Compound; Space group; System; Method; Remark; Result; lab value
hexagonal zinc(II) selenide; -; ε_biax = +1.5% in the (0001) plane, all other strains zero; Stillinger-Weber (force field); -; "energy relative to the unstrained cell 4.716 meV/atom; mean in-plane stress, positive in tension 2.215 GPa"; -
SrMn2O4; C2/c; -; PBE; -; formation energy -2.1 eV per atom; -
monoclinic O8Ta3V; P2/m, No. 10; under biaxial strain of +2% in the (001) plane; LDA; -; magnetic moment 0.2 μB per atom; -
K2NaAlF6; Fm-3m; -; PBE+D3(BJ); -; electron effective mass 0.54 electron masses; -
monoclinic CoK3O17Ti7; Cm, No. 8; -; r2SCAN; -; magnetic moment 0.0 μB per atom; -
hexagonal WS2 (tungsten disulphide); P6_3/mmc, No. 194; under an applied pressure of 3 GPa; PBE+D3(BJ); -; static dielectric constant 12; -
tetragonal HfO6RuSr2; I4/m, No. 87; -; PBEsol; -; formation energy -2.7 eV per atom; -
tetragonal CoMoRuTi3; P4mm, No. 99; under biaxial strain of -0.5% in the (001) plane; MACE-MPA-0 (machine-learned potential); -; volume 14 Å³ per atom; -
cubic rubidium cadmium trifluoride; Pm-3m, No. 221; -; SevenNet-0 (machine-learned potential); -; volume 18 Å³ per atom; -
B2 CoTi; Pm-3m, No. 221; -; r2SCAN; doubtful; volume 13 Å³ per atom; -
CoNi2Cu2; R3m; +1% biaxial strain in the (0001) plane; SevenNet-l3i5 (machine-learned potential); -; "energy relative to the unstrained cell 2.463 meV/atom; mean in-plane stress, positive in tension 3.406 GPa"; -
tetragonal As4In5P; I-4m2, No. 119; -; HSE06; -; computed band gap 0.3 eV; -
Sr2SnTiO6; Fm-3m; -; r2SCAN+rVV10; doubtful: it includes the strain energy of another functional's geometry; energy relative to the P4/mmm structure -9.65 meV/atom; -
orthorhombic CsF6FeGa; Imma, No. 74; -; PBE+U; -; volume 16 Å³ per atom; -
rhombohedral BiLiO2; R-3m, No. 166; -; r2SCAN+SOC; -; volume 13 Å³ per atom; BiLiO2 (Ibam): volume = 14.51 Å³/atom (diffraction)
α-quartz silicon dioxide; P3_221, No. 154; -; WC; -; volume 13 Å³ per atom; volume = 12.55 Å³/atom (diffraction)
V3AsP; P4/m; -; PBE; -; "lattice constant a 9.219 Å; lattice constant c 3.260 Å"; -
monoclinic HfO8Sn3; P2, No. 3; -; PBEsol; -; volume 12 Å³ per atom; -
orthorhombic BGa2P3; Imm2, No. 44; under an applied pressure of 10 GPa; r2SCAN; -; hole mass (harmonic mean over directions) 0.253 m_e; -
trigonal Ge5Si2Sn; P3m1, No. 156; P3m1 atomic arrangement with 30% mixed pairs; PBEsol; -; formation energy 0.1 eV per atom; -
bcc caesium; -; -; WC; -; "density of states within about 0.2 eV of the Fermi level 1.288 states/eV per atom; mean Fermi velocity 5.574 10⁵ m/s"; -
tetragonal AgAl3FeNi3; P4mm, No. 99; -; PBE; -; volume 13 Å³ per atom; -
rock-salt calcium monoselenide; -; +1.5% [110] uniaxial strain; SCAN; -; volume 26 Å³ per atom; -
tetragonal Al5As2Sb3; I-4m2, No. 119; under biaxial strain of +1.5% in the (001) plane; HSE06; -; computed smallest direct gap 1.401 eV; -